| Crystal | Space group | Case | Theory | Remark | Result | measured |
|---|---|---|---|---|---|---|
| trigonal TaSi3C4 | #156 | - | GFN1-xTB (tight binding) | - | lowest optical phonon at the zone centre (negative if imaginary) 57.56 cm⁻¹ | - |
| tetragonal FeCo2Ni | #123 | - | vdW-DF-C09 | - | magnetic moment 1.62 μB per atom | - |
| hexagonal ordered Na0.5Li0.5Ba3N | #187 | +2% (0001) biaxial strain | RPBE | - | density of states within about 0.2 eV of the Fermi level 0.679 states/eV per atom; energy relative to the unstrained cell 3.969 meV/atom; mean in-plane stress, positive in tension 0.744 GPa | - |
| GeSi3O8 | Immm | - | DFT-r2SCAN | - | hole mass (harmonic mean over directions) 1.265 m_e | - |
| ordered W0.25Mo0.75S2 | - | isolated sheet | HSE06@PBE | - | ionization energy 6.06 eV | - |
| trigonal Pd5CuSn6 | #164 | - | SevenNet-l3i5 (machine-learned potential) | without LO-TO splitting | highest zone-center phonon 201 cm⁻¹ | - |
| rock-salt titanium(III) nitride | - | +1.2% (001) biaxial strain | MEAM (force field) | without LO-TO splitting | highest zone-center phonon 492 cm⁻¹ | - |
| orthorhombic beryllium dibromide | #72 | - | PBE+D3(BJ) | - | lattice constant a 5.505 Å; lattice constant b 10.42 Å; lattice constant c 5.499 Å; density 3.554 g/cm³; mean distance to the nearest neighbour 2.189 Å; shortest distance from Be to its first shell of neighbours 2.189 Å | a = 5.569, b = 10.405, c = 5.543 Å (diffraction, on the paper's own axes), density 3.465 g/cm³ (orthorhombic, 298 K) |
| Ta3W2Ru5 | P2/m | +2% biaxial strain in the (001) plane, other dimensions held | DFT-r2SCAN | - | computed band gap 0.00 eV | - |
| tetragonal HfCoNiSi2 | #119 | - | DFT-PBEsol | - | density of states within about 0.4 eV of the Fermi level 0.653 states/eV per atom; spin polarisation near the Fermi level 0.59 %; largest spin moment on one atom 0.175 μB; energy relative to the Cccm order 15.79 meV/atom | - |
| Mg3ZnO4 | Pm-3m | - | PET-MAD-S 1.6+D3(BJ) (machine-learned potential) | - | volume 9.3 Å³ per atom | - |
| orthorhombic CsRbMnO2 | #19 | - | PBE+U | - | largest spin moment on one atom 4.430 μB | - |